First-principles data

When monoclinic ordered Cd0.5Mg0.125Zn0.375Se0.375Te0.625 (#6) is calculated with DFT (PBEsol), the computed band-gap energy is 0.63 eV.
We ran SCAN on zinc-blende mercury(II) selenide (#216) and found that its computed band-gap energy is 0.00 eV. Experimentally, HgSe (F-43m) has a band gap of 0.0 eV (zero-gap material).
We ran PBE0@PBE on sphalerite zinc telluride and found that its computed band-gap energy is 2.67 eV. Measurements on it find a band gap of 2.28 eV (298 K).
We ran HSE06@PBE on the (11-20) trigonal MgBeO2 surface (#156) (10.5 Å film) and found that its computed band-gap energy is 5.03 eV.
When the (010) monoclinic ordered In0.25Ga0.25Al0.5N surface (#8) (4.8 Å film) is calculated with PBE0@PBE, the computed band-gap energy is 2.95 eV.
When HfPtSSe3 (Cm) is calculated with DFT (PBEsol), the computed band-gap energy is 0.25 eV.
When the (11-20) rhombohedral ordered Mg0.25Zn0.75O surface (#160) (4.8 Å film) is calculated with HSEsol, the computed band-gap energy is 3.39 eV. Experiment gives Mg0.25Zn0.75O (alloy, P63mc) a band gap of 3.83 eV (film, optical absorption).
We ran DFT (r2SCAN) on the (010) surface of MoGeSi (Fdd2) (6.6 Å film) and found that its computed band-gap energy is 0.00 eV.